Simulation summary

Task: estimate the OFR2 result for InAlN2 in P3m1, trigonal (at 4 GPa).
Answer: calculated Eg 1.02 eV
In experiments on Al0.5In0.5N (alloy, wurtzite, P63mc), the optical gap is 2.56 eV (film, sputtered on sapphire, degenerate n-type 10^20-10^21 cm-3, Burstein-Moss shifted).

Q: What does MACE-MPA-0 (machine-learned potential) give for Ca2Co3Cu in R-3m, rhombohedral (remark: without LO-TO splitting)?
A: The top zone-centre optical mode is 201 cm⁻¹.

Q: What does r²SCAN give for BaLuTe2 in R-3m, rhombohedral (on the lattice of BaLaTe2)?
A: The in-plane ρλ product is 22.75 10⁻¹⁶ Ω m² and the ρ × λ parallel to the c axis is 28.52 10⁻¹⁶ Ω m².

Task: estimate the PBEsol result for MgCd3ZnTe5 in R3m, rhombohedral.
Answer: average electron effective mass 0.08 m₀

Q: What does r²SCAN give for HfTaPtSe6 in P3m1, trigonal?
A: The calculated Eg is 0.00 eV.

Task: estimate the HSE06 result for SrAgPdSi2 in I-4m2, tetragonal.
Answer: calculated Eg 0.00 eV

Task: estimate the optB88-vdW result for CaLiScIn in F-43m, cubic.
Answer: ΔHf -0.25 eV/atom

Q: What does PBEsol+DMFT give for Heusler TiCu2Al?
A: The largest screened d-shell local moment in the paramagnetic phase is 0.157 μ_B, the largest instantaneous d-electron local moment is 1.661 μ_B and the mass enhancement m*/m is 1.149.

Q: What does r²SCAN give for PtAl3 in P21/m, monoclinic?
A: The average volume per atom is 15.5 Å³/atom.

Q: What does PET-MAD-S 1.6 (machine-learned potential) give for Cu2HgSiSe2Te2 in Fmm2, orthorhombic?
A: The average volume per atom is 25.3 Å³/atom.

Q: What does TASK give for In2GaPAs2 in I-4m2, tetragonal?
A: The average electron effective mass is 0.07 m₀.

Q: What does LDA give for NaCu2PSe2S2 in Fmm2, orthorhombic?
A: The calculated Eg is 1.14 eV.

Q: What does PBEsol give for HCdOF in Pnma, orthorhombic (remark: without LO-TO splitting)?
A: The top zone-centre optical mode is 3389 cm⁻¹.

Task: estimate the PBEsol result for MgIr2Sn2 in P-3m1, trigonal (+1.5% biaxial strain in the (11-20) plane, other dimensions held).
Answer: lowest optical phonon frequency at Γ (imaginary shown as negative) 69.09 cm⁻¹

Q: What does rMS-RPBEl give for ZrMoZn4 in F-43m, cubic (+1% biaxial strain in the (111) plane)?
A: The average volume per atom is 15.2 Å³/atom.

Task: estimate the PET-OMat-S (machine-learned potential) result for Ga2NSb in Pmc21, orthorhombic (-2.4% uniaxial strain along [100]).
Answer: lowest optical phonon frequency at Γ (imaginary shown as negative) 54.06 cm⁻¹

Task: estimate the mBEEF result for CsPbTlCl6 in P312, trigonal (+2% biaxial strain in the (11-20) plane).
Answer: E_strain 0.649 meV/atom and mean biaxial stress (tension positive) 0.194 GPa

Q: What does r2SCAN+SOC give for Au2CuSbS4 in I-42m, tetragonal?
A: The ΔHf is -0.06 eV/atom.

Task: estimate the MS0 result for stannite copper cadmium germanium sulfide (remark: doubtful: it includes the strain energy of another functional's geometry).
Answer: ΔHf -0.41 eV/atom

Task: estimate the HSE06+D3(BJ) result for HfTeH2 in R-3m, rhombohedral.
Answer: ΔHf -0.67 eV/atom

Task: estimate the PET-MAD-S 1.6 (machine-learned potential) result for VB3 in R-3m, rhombohedral.
Answer: average volume per atom 8.4 Å³/atom

Q: What does PBEsol give for La4Zr4BiPb3 in I4mm?
A: The bulk elastic modulus is 65 GPa.

Q: What does LDA give for chalcopyrite copper gallium diselenide?
A: The average volume per atom is 21.0 Å³/atom.
Experimentally, CuGaSe2 (I-42d) has a volume of 21.76 Å³/atom (293 K, diffraction).

Task: estimate the PET-OMat-S (machine-learned potential) result for Ti3TaAl2C2 in P3m1, trigonal (remark: without LO-TO splitting).
Answer: top zone-centre optical mode 662 cm⁻¹